With TM, we obtain for Sr4PdAu3 in Pmm2 (+1.5% uniaxial strain along [001]) (remark: doubtful) an electronic density of states near the Fermi level (within about 0.2 eV) of 0.503 states/eV per atom.
With DFT (LDA), we obtain for MoTiGaC in P-3m1 (on the lattice of MoCrGaC) an electronic density of states near the Fermi level (within about 0.2 eV) of 0.298 states/eV per atom.
With DFT (r2SCAN), we obtain for HfRhIn$_{5}$ in P4/mmm (at 1 GPa) an electronic density of states near the Fermi level (within about 0.2 eV) of 0.373 states/eV per atom.
Calculations on Ti$_{3}$MoCo$_{2}$Cu$_{2}$ in P4mm with DFT (LDA) yield an electronic density of states near the Fermi level (within about 0.2 eV) of 0.628 states/eV per atom.
With r2SCAN+SOC, we obtain for L10 FePt in P4/mmm (+3% shear strain between [110] and [001]) an electronic density of states near the Fermi level (within about 0.2 eV) of 0.624 states/eV per atom, a maximum spin magnetic moment on a single atom of 3.238 μB and a largest orbital moment magnitude on any atom of 0.065 μB. Measurements on FePt (P4/mmm) find an ordered moment of 2.8 μB (for Fe, by neutron diffraction, on a bulk sample).
Calculations on FeCu$_{3}$ in I4/mmm with LDA+SOC yield an electronic density of states near the Fermi level (within about 0.2 eV) of 0.925 states/eV per atom, a maximum spin magnetic moment on a single atom of 2.556 μB and a largest orbital moment magnitude on any atom of 0.074 μB.
With SOGGA11, we obtain for Ta$_{4}$RhNi in I422 an electronic density of states near the Fermi level (within about 0.2 eV) of 0.875 states/eV per atom.
With WC, we obtain for Zr2MoGe2 in P4/mbm (remark: doubtful: the k-mesh, or the interpolation on it, may be too coarse) an electronic density of states near the Fermi level (within about 0.2 eV) of 0.294 states/eV per atom.
Calculations on LaCoGa$_{2}$ in Cmcm with DFT (r2SCAN) yield an electronic density of states near the Fermi level (within about 0.2 eV) of 0.908 states/eV per atom.
Calculations on Ta3W3Mo2 in Immm (-1.2% uniaxial strain along [001]) with DFT (PBEsol) yield an electronic density of states near the Fermi level (within about 0.2 eV) of 0.468 states/eV per atom, an energy relative to the unstrained structure of 2.196 meV/atom and a uniaxial stress (+ tensile, − compressive) of -3.618 GPa.
Calculations on RhPt$_{8}$ in I4/mmm with DFT (PBEsol) yield an electronic density of states near the Fermi level (within about 0.2 eV) of 1.837 states/eV per atom, a Hill shear modulus of 78.39 GPa, a VRH-averaged elastic modulus E of 215.7 GPa, a C$_{11}$ of 400.9 GPa, a C$_{12}$ of 219.9 GPa and a C$_{13}$ of 248.6 GPa.
With LAK, we obtain for Mg$_{2}$LaAu$_{2}$Ga$_{2}$ in R$\bar{3}$m an electronic density of states near the Fermi level (within about 0.2 eV) of 0.638 states/eV per atom.